With r²SCAN, we obtain for Ca₃LaIr [Cmcm, #63] a volume of 35.6 Å³ per atom.

In the lab, MgB4 (Pnma) shows a volume of 9.04 Å³/atom (diffraction). With r²SCAN, we obtain for magnesium tetraboride (MgB₄) [Pnma, #62] a volume of 8.9 Å³ per atom.

With r²SCAN, we obtain for Li₂Ca₈O₉ [P3̄m1, #164] a volume of 12.9 Å³ per atom.

Calculations on RbBaP [P63/mmc] with r²SCAN+rVV10 yield a volume of 32.0 Å³ per atom.

With r²SCAN, we obtain for Zr₂RuGe₂ [C2/m, #12] a volume of 17.8 Å³ per atom.

With r²SCAN, we obtain for CsHf₃Bi₄Sb [P6/mmm, #191] a volume of 33.7 Å³ per atom.

Measurements on NaVO3 (Pnma) find a volume of 13.85 Å³/atom (diffraction). With r²SCAN+rVV10, we obtain for β-NaVO3 [Pnma] a volume of 13.3 Å³ per atom.

Calculations on ZnBe₃Te₄ [P4̄3m, #215] with r²SCAN yield a volume of 24.1 Å³ per atom.

As measured, NbB (Cmcm) has a volume of 11.39 Å³/atom (diffraction). Calculations on CrB-type niobium monoboride with r²SCAN yield a volume of 11.4 Å³ per atom.

Calculations on spinel magnesium cobaltite with r²SCAN+U yield a volume of 9.4 Å³ per atom.

As measured, K2MgH4 (I4/mmm) has a volume of 15.82 Å³/atom (diffraction). Calculations on K2MgH4 [I4/mmm] with r²SCAN+rVV10 yield a volume of 15.3 Å³ per atom.

With r²SCAN, we obtain for Cd₂ZnO₃ [Imm2, #44] a volume of 14.6 Å³ per atom.

Calculations on Sr₁₅LaBi₁₂Br₄ [Im3̄m, #229] with LDA yield a volume of 35.2 Å³ per atom.

Calculations on AgCuHgZnBr₆ [C2, #5] with r²SCANh yield a volume of 28.7 Å³ per atom.

With r²SCAN+rVV10, we obtain for copper(I) dicyanamide (CuC₂N₃) [Cmcm, #63] a volume of 12.7 Å³ per atom.

Calculations on FeCoPd2 [P4/mmm] with r²SCAN yield a volume of 13.4 Å³ per atom.

When B (R-3m) is measured, the volume is 7.32 Å³/atom (diffraction). Calculations on α-B [R-3m] with HSE06 yield a volume of 7.2 Å³ per atom.

Calculations on Hf2CI2 [P-3m1] with r²SCAN yield a volume of 23.1 Å³ per atom.

Calculations on TcPt₂ [P3̄m1, #164] with optB86b-vdW yield a volume of 14.9 Å³ per atom.

In the lab, CuP2 (P21/c) shows a volume of 16.14 Å³/atom (diffraction). Calculations on copper diphosphide (CuP₂) [P2₁/c, #14] with r²SCAN yield a volume of 16.0 Å³ per atom.

With HSE06, we obtain for ordered In₁.₅Ga₀.₅O₃ [R3̄, #148] a volume of 12.2 Å³ per atom.

Calculations on Cs₄Ru(CN)₆ [C2/m, #12] with r²SCAN+rVV10 yield a volume of 24.4 Å³ per atom.

Experimentally, Y2O3 (Ia-3) has a volume of 14.81 Å³/atom (diffraction). With r²SCAN, we obtain for cubic Y2O3 [Ia-3] a volume of 14.9 Å³ per atom.

Calculations on Li₂PtIn [P4/nmm, #129] with r²SCAN yield a volume of 16.2 Å³ per atom.